thortveitite-type In2Si2O7, (100)-plane biaxial strain: +1.5% by HSE06@PBE => calculated direct band gap 4.812 eV
La2CrO6 (I-42m, No. 121), (001)-plane biaxial strain: -0.5% by WC => calculated direct band gap 2.580 eV; vs experiment: unstrained La2CrO6 (C2/c): band gap 2.39 eV (powder, diffuse reflectance absorption edge)
GaAlN2 (P3m1), -3% biaxial strain in the (0001) plane by vdW-DF2 => calculated direct band gap 3.070 eV
Zn5HgS6 (P3m1, No. 156) by HSE06 => calculated direct band gap 2.172 eV
Rb2Mg2SbBi (P4mm), +2% uniaxial strain along [001] by HSE06@PBE => calculated direct band gap 1.167 eV
Cs6OBr4 (R-3c, No. 167), with the lattice vectors of Rb6OBr4 by HSE06@PBE => calculated direct band gap 3.613 eV
WSSe, isolated sheet by HSEsol => calculated direct band gap 2.217 eV
PbFCl-type LaOI (P4/nmm) by LAK => calculated direct band gap 3.982 eV; vs experiment: optical gap 4.82 eV (powder, diffuse reflectance edge)
BaNa2S2 (P-3m1, No. 164), with the lattice vectors of BaAg2S2 by PBE+D3(BJ) (remark: doubtful: the cell isn't fully relaxed) => calculated direct band gap 3.435 eV
In6P4SbAs (Cm, No. 8) by PBEsol+D3(BJ) (remark: doubtful: the gap is so narrow that the bands may be crossed or inverted) => calculated direct band gap 0.048 eV
Li7TaO6 (R3, No. 146) by HSEsol => calculated direct band gap 6.187 eV
Rb2Al2SO3 (R-3m) by PBE => calculated direct band gap 3.078 eV
Zn4HfSiO8 (I-4) by PBE => calculated direct band gap 2.482 eV
In3AlN4 (Pm), +3% biaxial strain in the (001) plane by HSE06@PBE => calculated direct band gap 1.100 eV
FeTeSe (Pmn21), +2% biaxial strain in the (001) plane by GLLB-SC => calculated direct band gap 1.036 eV
wurtzite CdO (P63mc), +1% biaxial strain in the (11-20) plane by r²SCAN (remark: doubtful: the gap is so narrow that the bands may be crossed or inverted) => calculated direct band gap 0.120 eV; vs experiment: unstrained CdO (Fm-3m): smallest direct gap 2.2 eV
beta-GaN by GW (G₀W₀@LDA) => calculated direct band gap 2.767 eV; vs experiment: band gap 3.3 eV (cubic)
ZnSiO3 (C2/m, No. 12), +2% axial strain in the [010] direction by PBEsol => calculated direct band gap 2.634 eV
Ba2TiSnO6 (P4/mmm, No. 123), (110)-plane biaxial strain: -3% by HSEsol => calculated direct band gap 3.301 eV
Mg3H4O5 (P-3m1) by HSE06@PBE => calculated direct band gap 5.671 eV
zinkosite (ZnSO4) by PBE+D3(BJ) => calculated direct band gap 3.886 eV
delafossite CuTaN2 (R-3m), -3% uniaxial strain along [1-100], other dimensions held by GLLB-SC => calculated direct band gap 1.941 eV
Ta2Mo2O11 (R-3m), +1.5% uniaxial strain along [11-20] by PBE+D3(BJ) => calculated direct band gap 2.606 eV
SnSi2O6 (C222, No. 21) by r²SCAN => calculated direct band gap 3.931 eV